Computed values

| Compound | Space group | Case | Theory | Remark | Result | expt. |
|---|---|---|---|---|---|---|
| La₃ZrSb₅ | P6₃/mcm | neutral La vacancy (V_La), 36-atom supercell | HISS | - | density of states within about 0.4 eV of the Fermi level 0.344 states/eV per atom | - |
| LiNbOsSn | F-43m | - | HISS | - | theoretical band gap 1.21 eV | - |
| ordered W₀.₅Mo₀.₅O₂ | P6̄m2 | neutral Mo vacancy (V_Mo), +2% biaxial strain in the (0001) plane, 24-atom supercell | rev-vdW-DF2 | doubtful | net spin moment of the cell 0.171 μB; largest spin moment on one atom 0.042 μB | - |
| Ca₅ZnO₆ (010) | C2/m | t_film = 5.0 Å | DFT (r2SCAN) | - | ionization energy 3.01 eV | - |
| Fe₂Co₂PtNi (101̄0) | P3̄m1 | t_film = 10.5 Å | BEEF-vdW | - | net magnetic moment 1.67 μB/atom | - |
| ordered Hg₀.₅Zn₀.₅C₂N₂S₂ | P1 | neutral C-on-N antisite (C_N), 28-atom host supercell, chemical potentials taken from the elemental phases | DFT (r2SCAN) | - | formation energy 3.25 eV | - |
| ordered In₀.₈Ga₀.₂As₀.₂Sb₀.₈ | R3m | neutral As-on-In antisite (As_In) (site 1 of 4), 30-atom host supercell, chemical potentials taken from the elemental phases | DFT (PBEsol) | - | formation energy 1.25 eV | - |
| MgY₃Rh₈ | Cm | neutral Rh-on-Y antisite (Rh_Y) (next to 3 Mg, 12 Rh and 1 Y), 36-atom host supercell, chemical potentials taken from the elemental phases | N12 | doubtful: it includes the strain energy of another functional's geometry | formation energy 3.22 eV | - |
| ordered In₀.₈₇₅Ga₀.₁₂₅Te₀.₂₅Se₀.₇₅ | Pm | neutral Se vacancy (V_Se) (site 1 of 6), 32-atom host supercell, chemical potentials taken from the elemental phases | BEEF-vdW | doubtful: it includes the strain energy of another functional's geometry | formation energy 2.09 eV | - |
| Bi₂TeO₅ | Aem2 | - | mTASK | - | theoretical widest gap near the Fermi level 3.460 eV; theoretical gap between filled and empty levels 3.460 eV | band gap = 3.21 eV |
| spinel CdRh₂O₄ | - | neutral Rh-on-Cd antisite (Rh_Cd), 28-atom supercell | DFT (PBEsol) | - | net spin moment of the cell 3 μB; largest spin moment on one atom 1.703 μB | - |
| Li₃IrO₄ | P1̄ | Na replacing Li (Na_Li) (site 1 of 2), 1-in-18 replacement | DFT (r2SCAN) | - | theoretical widest gap near the Fermi level 0.845 eV; theoretical gap between filled and empty levels 0.845 eV | - |
| W2IrRh | I4/mmm | - | DFT (PBEsol) | - | density of states within about 0.4 eV of the Fermi level 0.494 states/eV per atom | - |
| VIrCoAl (110) | F4̄3m | t_film = 4.2 Å | SevenNet-0 (machine-learned potential) | - | surface energy 1.96 J/m2 | - |
| TaWAl₆ | Cmmm | - | hybrid DFT (HSE06) | - | density of states within about 0.4 eV of the Fermi level 0.289 states/eV per atom | - |
| ordered CsCuS₀.₅Se₀.₅ | Amm2 | neutral S vacancy (V_S), 36-atom supercell | GW (G0W0 from r2SCAN) | - | theoretical widest gap near the Fermi level 2.359 eV; theoretical gap between filled and empty levels 2.359 eV | - |
| MgCu₂SiSe₃Te | Cm | - | DFT (PBEsol) | - | transverse speed of sound in a polycrystal 2.159 km/s; elastic Debye temperature 254.2 K | - |
| Sc₅Ge₃ | P6₃/mcm | Ag replacing Sc (Ag_Sc) (15-fold site), 1-in-20 replacement | PET-OMAD-S (machine-learned potential) | - | substitution energy 1.61 eV | - |
| Rb2LiRhH6 | P-3m1 | (11-20) surface, 8.9 Å film | DFT (PBEsol) | - | ionization energy 4.38 eV | - |
| ordered PbSe₀.₈Te₀.₂ | Immm | - | DFT (PBEsol) | - | volume 29.3 Å³/atom | - |
| Ti2Zn5Sn | Pbam | Mo substituting for Ti, 1 in 8 | DFT (PBEsol) | - | density of states within about 0.4 eV of the Fermi level 0.386 states/eV per atom | - |
| AgCuHgSnTe₄ | I4̄ | - | HSEsol | - | theoretical gap between filled and empty levels 0.193 eV | - |
| TiRuPtAl | P4mm | (110) surface, 6.6 Å film | DFT (r2SCAN) | - | surface energy 1.74 J/m2 | - |
| LaFe | R3̄m | - | DFT (PBEsol) | - | volume 23.8 Å³/atom | - |